Simulation summary

tantalum niobium carbide (TaNbC2) [No. 160] by PBEsol → E_f -0.60 eV/atom
As2O3 [No. 159] by Hartree-Fock → V/N 18.1 A^3/atom [experimental value: As2O3 (P21/c): volume = 16.34 Å³/atom (298 K, diffraction)]
Mg2SiO4 [I-42d], at 3 GPa by LDA → V/N 10.3 A^3/atom [experimental value: Mg2SiO4 (Pnma) at ambient pressure: volume = 10.37 Å³/atom (295 K, diffraction)]
HgS2Se3Zn4 [No. 160] by HISS → V/N 22.6 A^3/atom
Y3InC [Pm-3m] by PBEsol (remark: doubtful: the k-mesh, or the interpolation on it, may be too coarse) → average linear CTE at 300 K 7.776 ×10⁻⁶ K⁻¹, thermodynamic Grüneisen parameter γth at 300 K 1.192
BiLi2SbSe4 [No. 10] by SevenNet-0 (machine-learned potential) → K0 39 GPa
magnesium silver titanium selenide (MgAg2TiSe4) [No. 82], [110]–[001] shear strain: +0.75% by PBEsol → strain energy per atom 0.050 meV/atom, tangential stress 0.085 GPa
magnesium zinc oxide (MgZn5O6) [No. 164], at a pressure of 3 GPa by PBEsol → minimum optical phonon frequency ω_min at the Γ point (imaginary modes negative) 68.64 cm-1, mean high-frequency relative permittivity 4.923, long-wavelength index of refraction (isotropic average) 2.219, Δn (ne − no) -0.024
intermetallic Pt7Ag [No. 225] by r2SCAN → E_f -0.02 eV/atom
intermetallic Ir8CoRu [No. 83] by MACE-MPA-0 (machine-learned potential) → polycrystalline shear wave velocity 3.309 km s⁻¹, θD from the mean sound velocity 453.7 K
rock-salt PbTe [Fm-3m], +2.4% uniaxial strain along [111] by HSE06 → V/N 34.9 A^3/atom [experimental value: unstrained PbTe (Fm-3m): volume = 33.73 Å³/atom (diffraction)]
intermetallic TiNbZn2 [No. 123] by r2SCAN → phonon resistivity ρph perpendicular to c at T = 300 K 15.90 μΩ-cm, phonon contribution to the c-axis resistivity at 300 K 28.26 μΩ-cm, electron-phonon coupling constant λ 0.387, mean free path le of conduction electrons at 300 K 6.871 nm